Simulation summary

[PET-OMat-S+D3(BJ) (machine-learned potential)] trigonal ordered In0.5Ga0.5Te (space group P3m1), +1.2% equibiaxial strain in (0001): volume = 33 Å³/atom
[r2SCAN+D3(BJ)-ATM] orthorhombic Si3Ti2V (space group Amm2), at 8 GPa: volume = 13 Å³/atom
[GGA-PBEsol] tetragonal BeSe2Zn (space group P-4m2): volume = 20 Å³/atom
[r2SCAN+D3(BJ)] rhombohedral BiCO3 (space group R-3m): volume = 13 Å³/atom
[DFT-LDA] NbRh3 (space group Pm-3m), -3% biaxial strain in the (111) plane: volume = 13 Å³/atom; vs lab value: unstrained NbRh3 (Pm-3m): volume = 14.34 Å³/atom (diffraction)
[GGA-PBEsol] CsRbHBr (space group R3m): volume = 36 Å³/atom
[GGA-PBEsol] orthorhombic O2Si (space group Ibam), -2.4% [100] uniaxial strain: volume = 13 Å³/atom; vs lab value: unstrained O2Si (P3121): volume = 12.56 Å³/atom (diffraction)
[HSE] LiLu2RuO6 (space group P21/c), -0.8% uniaxial strain along [010]: volume = 11 Å³/atom
[GGA-PBEsol] tetragonal In5MgNi4Sn2 (space group P-42m): volume = 19 Å³/atom
[SevenNet-0 (machine-learned potential)] rhombohedral Ag5W (space group R32): volume = 18 Å³/atom
[r²SCAN] tetragonal SnTe4Zn3 (space group I-42m): volume = 32 Å³/atom
[PET-MAD-S 1.6 (machine-learned potential)] monoclinic ordered Si0.5Ge0.125Sn0.375 (space group P2): volume = 26 Å³/atom
[r2SCAN+D3(BJ)] monoclinic GeMgO8P2 (space group C2/m), +1% [001] uniaxial strain: volume = 10 Å³/atom
[HSE] monoclinic AlIn2PSb2 (space group Cm): volume = 30 Å³/atom
[DFT-LDA] trigonal ordered Ga0.5Al0.5As (space group P3m1), +0.5% equibiaxial strain in (0001): volume = 22 Å³/atom
[r²SCAN] HfCo2Au (space group P4/mmm): volume = 14 Å³/atom
[GGA-PBEsol] orthorhombic AlCa2Ge (space group Cmcm): volume = 23 Å³/atom
[PET-OMat-S (machine-learned potential)] GaAlNP (space group P3m1), at 4.5 GPa: volume = 15 Å³/atom
[rVV10] monoclinic B2F8Ta (space group C2/m): volume = 14 Å³/atom
[AM05] Ba2Mg3Ge (space group R-3m): volume = 29 Å³/atom
[AM05] orthorhombic CsH4KRb2 (space group Cmmm): volume = 28 Å³/atom
[HSE12s] tetragonal Nb2Ni3Ti (space group P4/mmm) (remark: doubtful: it relaxed to a cell whose proportions differ from the given one's by over 8%): volume = 14 Å³/atom
[PET-OMat-S (machine-learned potential)] tetragonal AuCuPd2 (space group P4/mmm): volume = 15 Å³/atom
[GGA-PBEsol] orthorhombic ordered PbSe0.5Te0.5 (space group Pmm2): volume = 31 Å³/atom